Melting point, by material and method

### LiYF4 (I41/a)
| source | value | notes |
|---|---|---|
| experiment | 815 °C, or 1088 K | incongruent |
| experiment | 820 °C, or 1093 K | single crystal |
| experiment | 825 °C, or 1098 K | tetragonal |
| PET-MAD, by thermodynamic integration, by a universal potential | 1068 K | calculated |

### NiSi2 (Fm-3m)
| source | value | notes |
|---|---|---|
| experiment | 990 °C, or 1263 K | approximate |
| experiment | 993 °C, or 1266 K | incongruent (peritectic) |
| experiment | 992 °C, or 1265 K | - |
| PET-OMat, by thermodynamic integration, by a universal potential | 1245 K | calculated |

### rock-salt TiN (Fm-3m)
| source | value | notes |
|---|---|---|
| experiment | 2930 °C, or 3203 K | fcc |
| experiment | 2950 °C, or 3223 K | cubic (A1) |
| experiment | 3220 K | - |
| experiment | 3222 K | B1, composition about TiN0.97 |
| PET-MAD, by thermodynamic integration, by a universal potential | 3945 K | calculated |
| PET-MAD corrected by r²SCAN, by thermodynamic integration | 3911 K | calculated |

### orthorhombic NiGe
| source | value | notes |
|---|---|---|
| experiment | 850 °C, or 1123 K | - |
| experiment | 860 °C, or 1133 K | - |
| DFT (PBEsol) | 1095 K | calculated |

### fluorite-type PtAl2 (Fm-3m)
| source | value | notes |
|---|---|---|
| experiment | 1406 °C, or 1679 K | CaF2 type |
| DFT (r2SCAN) | 1809 K | calculated |

### rock-salt SrO
| source | value | notes |
|---|---|---|
| experiment | 2531 °C, or 2804 K | cubic |
| experiment | 2665 °C, or 2938 K | B1 |
| DFT (r2SCAN) | 2676 K | calculated |

### B2 CaHg
| source | value | notes |
|---|---|---|
| experiment | 1234 K | polycrystal, thermal analysis |
| DFT (PBEsol) | 1194 K | calculated |

### CaZnF4 (I41/a)
| source | value | notes |
|---|---|---|
| experiment | 796 °C, or 1069 K | - |
| PET-MAD, by thermodynamic integration, by a universal potential | 997 K | calculated |
| PET-MAD corrected by r²SCAN, by thermodynamic integration | 1015 K | calculated |